Calculated properties

Crystal	Symmetry	observed	Theory	Bulk modulus [GPa]
BaCO3	Cmcm	BaCO3 (Pnma): bulk modulus = 48 GPa (powder, high-pressure X-ray diffraction)	DFT (r2SCAN)	59
BeB10C4	C2	-	DFT (r2SCAN)	228
KMnO4	Pnma	-	r²SCAN+rVV10	26
K13Fe17O32	I-4	-	r²SCAN+U	62
Sr2N	R-3m	bulk modulus = 33 GPa (synchrotron powder XRD in a diamond-anvil cell at room temperature)	r²SCAN+rVV10	28
Fe2ZnGa3Ge2	P21/c	-	DFT (r2SCAN)	117
ZrNbMn4	R3m	-	DFT (r2SCAN)	87
Mn4Rh2IrGa	I-4m2	-	DFT (r2SCAN)	159
Nb3Ni2Si3	Cmcm	-	DFT (r2SCAN)	216
AgNbO3	C2/c	-	DFT (r2SCAN)	39
La5PtGa3P	Imm2	-	DFT (r2SCAN)	62
GaGeO3	P-31m	-	DFT (r2SCAN)	137
Pb3CdZn2O6(OH)6	Pnc2	-	r²SCAN+rVV10	132
Pd9Te8	Fm-3m	-	DFT (r2SCAN)	73
Ru8Si7As	Pm-3m	-	DFT (r2SCAN)	272
BaCa2LaMnFeNb2O12	Cc	-	DFT (r2SCAN)	136
BaZrN2	I-42d	-	DFT (r2SCAN)	86
Co2B	I4/mcm	-	DFT (r2SCAN)	280
Mg4Co4MnAl4Ge3O24	R-3	-	DFT (r2SCAN)	230
CeVO4	P21/m	CeVO4 (zircon, I41/amd): bulk modulus = 118.9 GPa (high-pressure powder XRD)	DFT (r2SCAN)	63
VO2	P21/c	bulk modulus = 194 GPa (monoclinic M1, single crystal, 300 K, single-crystal XRD equation of state)	DFT (r2SCAN)	161
spinel Zr3N4	-	Zr3N4 (cubic (c-Zr3N4), I-43d): bulk modulus = 219 GPa	DFT (r2SCAN)	216
AcCoNi4	P-6m2	-	DFT-PBEsol	143
V2O5	C2/c	V2O5 (Pmmn): bulk modulus = 50 GPa	DFT (r2SCAN)	27
Rb2PbLa6SnTe6	Fm-3m	-	r²SCAN+rVV10	46
HfPdGe	P-62m	-	DFT (r2SCAN)	165
Co6BeSi12	Cm	-	DFT (r2SCAN)	182
V11Mn8Al5	P4/nmm	-	DFT (r2SCAN)	106
BaAgNiMn3F11	R3c	-	DFT (r2SCAN)	81
hexagonal HfB2	-	bulk modulus = 282 GPa (powder, radial X-ray diffraction under pressure)	DFT (r2SCAN)	257
ScRuIr5SnB	Imm2	-	DFT (r2SCAN)	268
InSb	C2/m	InSb (F-43m): bulk modulus = 46.2 GPa	r²SCAN+rVV10	40